Simulation summary

| Crystal | Symmetry | Case | Theory | Result | experimental value |
|---|---|---|---|---|---|
| Zn₂SnSiN₄ | Pmn2₁ | bismuth dopant on a silicon site, 1 in 4 | r²SCAN | unit-cell edge length a 6.497 angstrom; b lattice parameter 5.699 angstrom; c-axis lattice parameter 5.339 angstrom; mean distance between the dopant and its 4 nearest neighbours 2.185 angstrom; volume change per atom 5.349 % | - |
| NbNiGe | I4/mmm | - | r²SCAN | unit-cell edge length a 3.634 angstrom; c-axis lattice parameter 12.95 angstrom; ρ 8.709 g/cc; average nearest-neighbor distance ⟨dNN⟩ 2.488 angstrom; min. internuclear distance 2.406 angstrom | - |
| W₂SnS₄Se₂ | P1 | tellurium dopant on a sulfur site (site 4 of 4), 1 in 16 | r2SCAN+rVV10 | unit-cell edge length a 3.346 angstrom; b lattice parameter 6.633 angstrom; c-axis lattice parameter 9.164 angstrom; mean distance between the dopant and its 3 nearest neighbours 2.810 angstrom; volume change per atom 2.052 % | - |
| stannite Cu2ZnGeS4 | I-42m | Fe substituting for Ge, 1 in 4 | r²SCAN | unit-cell edge length a 5.273 angstrom; c-axis lattice parameter 10.64 angstrom; mean distance between the dopant and its 4 nearest neighbours 2.262 angstrom; volume change per atom -0.167 % | - |
| HgCN₂ | P2₁/c | - | rVV10 | unit-cell edge length a 5.533 angstrom; b lattice parameter 7.096 angstrom; c-axis lattice parameter 6.875 angstrom | a = 5.552 Å (diffraction by Liu et al., on the paper's own axes) |
| La₂Ni₂SbP | P6̄m2 | platinum dopant on a nickel site (next to 3 Sb), 1 in 8 | r²SCAN | unit-cell edge length a 4.246 angstrom; c-axis lattice parameter 8.399 angstrom; mean distance between the dopant and its 3 nearest neighbours 2.574 angstrom; volume change per atom 1.344 % | - |
| HfPdNiAl | P-3m1 | - | r²SCAN | unit-cell edge length a 4.152 angstrom; c-axis lattice parameter 8.330 angstrom; ρ 9.897 g/cc; average nearest-neighbor distance ⟨dNN⟩ 2.527 angstrom; min. internuclear distance 2.485 angstrom | - |
| Co₂ZrSi₂ | I4/mmm | cadmium dopant on a cobalt site, 25% Cd | r²SCAN | unit-cell edge length a 3.777 angstrom; c-axis lattice parameter 10.09 angstrom; mean distance between the dopant and its 4 nearest neighbours 2.461 angstrom; volume change per atom 8.345 % | - |
| SrCu₄Sn₂ | I4/mcm | calcium dopant on a strontium site, 1 in 4 | GGA-PBEsol | unit-cell edge length a 8.037 angstrom; c-axis lattice parameter 7.762 angstrom; mean distance between the dopant and its 18 nearest neighbours 3.433 angstrom; volume change per atom -0.818 % | - |
| Ti₄GaGe₇ | C2 | aluminum dopant on a germanium site (site 1 of 5), 1 in 28 | r²SCAN | unit-cell edge length a 5.182 angstrom; b lattice parameter 5.184 angstrom; c-axis lattice parameter 14.48 angstrom; mean distance between the dopant and its 12 nearest neighbours 2.847 angstrom; volume change per atom 0.023 % | - |
| Pt₅In | P6̄2m | iron dopant on a platinum site (next to 2 In and 10 Pt), 1 in 30 | r²SCAN | unit-cell edge length a 4.880 angstrom; c-axis lattice parameter 4.644 angstrom; mean distance between the dopant and its 12 nearest neighbours 2.799 angstrom; volume change per atom -0.151 % | - |
| Ba2VS4 | P21/m | - | r²SCAN | unit-cell edge length a 6.841 angstrom; b lattice parameter 6.685 angstrom; c-axis lattice parameter 8.978 angstrom; ρ 3.884 g/cc; average nearest-neighbor distance ⟨dNN⟩ 2.477 angstrom; conventional-cell β 109.0 deg | - |
| β-As₂Te₃ | R3̄m | - | r2SCAN+D3(BJ) | unit-cell edge length a 4.045 angstrom; c-axis lattice parameter 29.73 angstrom | a = 4.047, c = 29.492 Å (300 K, powder diffraction) |
| HfTi₃C₂N₂ | R3̄m | sulfur dopant on a nitrogen site, 1 in 8 | r²SCAN | unit-cell edge length a 3.127 angstrom; c-axis lattice parameter 30.48 angstrom; mean distance between the dopant and its 6 nearest neighbours 2.360 angstrom; volume change per atom 3.383 % | - |
| TaNb₃Mo | P1̄ | bismuth dopant on a tantalum site, 1 in 6 | r²SCAN | unit-cell edge length a 5.470 angstrom; b lattice parameter 5.442 angstrom; c-axis lattice parameter 6.515 angstrom; mean distance between the dopant and its 14 nearest neighbours 3.079 angstrom; volume change per atom 1.141 % | - |
| Y6AuAg5 | P2/m | - | r²SCAN | unit-cell edge length a 5.130 angstrom; b lattice parameter 7.177 angstrom; c-axis lattice parameter 8.123 angstrom; ρ 7.430 g/cc; average nearest-neighbor distance ⟨dNN⟩ 3.105 angstrom; conventional-cell β 108.4 deg | - |